Calculated properties

EAM (force field) gives CsCl-type nickel monoaluminide a volume of 13.3 Å³/atom. When it is measured, the volume is 11.96 Å³/atom (diffraction).

r²SCAN predicts that Sn2Ge2TeO [P4mm, #99] has a volume of 22.3 Å³/atom.

revPBE+D3 predicts that ordered Cd0.5Zn0.5O [P-4m2, #115] (uniaxially strained by +0.75% along [100]) has a volume of 14.6 Å³/atom.

PET-OMat-S (machine-learned potential) predicts that intermetallic Cu5NiSn2 [Pm, #6] (uniaxially strained by -0.8% along [001]) has a volume of 14.1 Å³/atom.

GGA-PBEsol predicts that aluminum yttrium oxide (AlYO3) [P3m1, #156] (ε_biax = +1% in the (0001) plane) has a volume of 11.9 Å³/atom. When unstrained AlYO3 (P63/mmc) is measured, the volume is 12.34 Å³/atom (diffraction).

GGA-PBE gives silver copper oxide (AgCuO4) [Imma, #74] (uniaxially strained by -2% along [010]) a volume of 13.3 Å³/atom.

r²SCAN predicts that intermetallic IrPt [Pm-3m, #221] has a volume of 15.1 Å³/atom.

GGA-PBEsol predicts that Ba2MnMoSe6 [I4/m] (remark: not the ground state; doubtful) has a volume of 24.6 Å³/atom.

r²SCAN gives rock-salt YP [Fm-3m] a volume of 22.9 Å³/atom. In the lab, it shows a volume of 22.69 Å³/atom (diffraction).

PET-OMat-S (machine-learned potential) gives In3AlP4 [Pmm2] a volume of 24.9 Å³/atom.

GGA-PBE predicts that NdLaCo10 [Pmmm] has a volume of 14.4 Å³/atom.

r2SCAN+rVV10 predicts that ScHO2 [Cmc21, #36] (under an applied pressure of 4 GPa) has a volume of 10.0 Å³/atom.